Pb4CdTeS4 in Immm, no. 71
functional: MACE-MPA-0 (machine-learned potential)
cell volume per atom: 28 Å3/atom

Ba2Ta5Nb3O12 in Fmmm, no. 69
functional: PBEsol
cell volume per atom: 13 Å3/atom

FrCs3CuBr3 in Amm2, no. 38
functional: r2SCAN
cell volume per atom: 50 Å3/atom

CrMnRu2 in C2/m
functional: PBEsol
cell volume per atom: 13 Å3/atom

Sc2TeSe in P63/mmc, no. 194
functional: r2SCAN
cell volume per atom: 23 Å3/atom

Zn3CdHg2O6 in Cm, no. 8
functional: MACE-MPA-0 (machine-learned potential)
cell volume per atom: 14 Å3/atom

Ti2PtAl3 in P63/mmc
functional: EAM (force field)
remark: doubtful: it relaxed to a cell whose proportions differ from the given one's by over 8%
cell volume per atom: 17 Å3/atom

InTaO4 in C2, no. 5
functional: PBEsol
cell volume per atom: 12 Å3/atom
experiment: InTaO4 (P2/c): volume = 11.98 Å³/atom (diffraction)

Cu4Ge in I4/m
functional: PBEsol
cell volume per atom: 12 Å3/atom

NaYSSe in R3m, no. 160
functional: PBEsol
cell volume per atom: 23 Å3/atom

Nb3VS10 in Pm, no. 6
functional: HSE06+D3
cell volume per atom: 28 Å3/atom

MgAlGaS2Se2 in P1
functional: r2SCAN
cell volume per atom: 24 Å3/atom

Rb5KAsBi in P3m1, no. 156
functional: PBEsol
cell volume per atom: 45 Å3/atom

HfTa4Ti3Si4 in Amm2
functional: BEEF-vdW
cell volume per atom: 16 Å3/atom

Y3In3Se5S in Cm, no. 8
functional: r2SCAN
cell volume per atom: 28 Å3/atom

CoMg4 in Pm-3m
functional: r2SCAN
cell volume per atom: 22 Å3/atom